Computed values

At the DFT (r2SCAN) level, CaCu2Sn2 (C2/m) shows an average volume per atom of 21.1 Å³/atom.

According to DFT (r2SCAN), Rb2ThUO6 (Fm-3m) has an average volume per atom of 17.2 Å³/atom.

At the r²SCAN+U level, NaCoF4 (P2_1/c) shows an average volume per atom of 11.9 Å³/atom.

According to r²SCAN+U, Ni6CoO7 (R3m) has an average volume per atom of 9.5 Å³/atom.

According to hybrid DFT (HSE06), CoFeO(PO4) (C2/c) has an average volume per atom of 11.0 Å³/atom. In the lab, CoFeO(PO4) (Pnma) shows a volume of 10.90 Å³/atom (diffraction).

According to DFT (r2SCAN), Mn2GaN4 (Fd-3m) has an average volume per atom of 9.8 Å³/atom.

At the DFT (r2SCAN) level, EuZrS3 (Pnma) shows an average volume per atom of 22.2 Å³/atom. When EuZrS3 (Pnma) is measured, the volume is 22.28 Å³/atom (296 K, diffraction).

According to r²SCAN+rVV10, Hg4B6O11 (C2) has an average volume per atom of 12.7 Å³/atom.

According to r²SCAN+U+rVV10, FeBr2Cl (C2/c) has an average volume per atom of 24.1 Å³/atom.

At the DFT (r2SCAN) level, Cu2Cr3SbSe8 (R-3m) shows an average volume per atom of 21.1 Å³/atom.

According to r²SCAN+U, NiAlBO4 (Imma) has an average volume per atom of 7.8 Å³/atom.

According to DFT (r2SCAN), NaZn4As3 (R-3m) has an average volume per atom of 20.2 Å³/atom. Measurements on it find a volume of 20.61 Å³/atom (200 K, diffraction).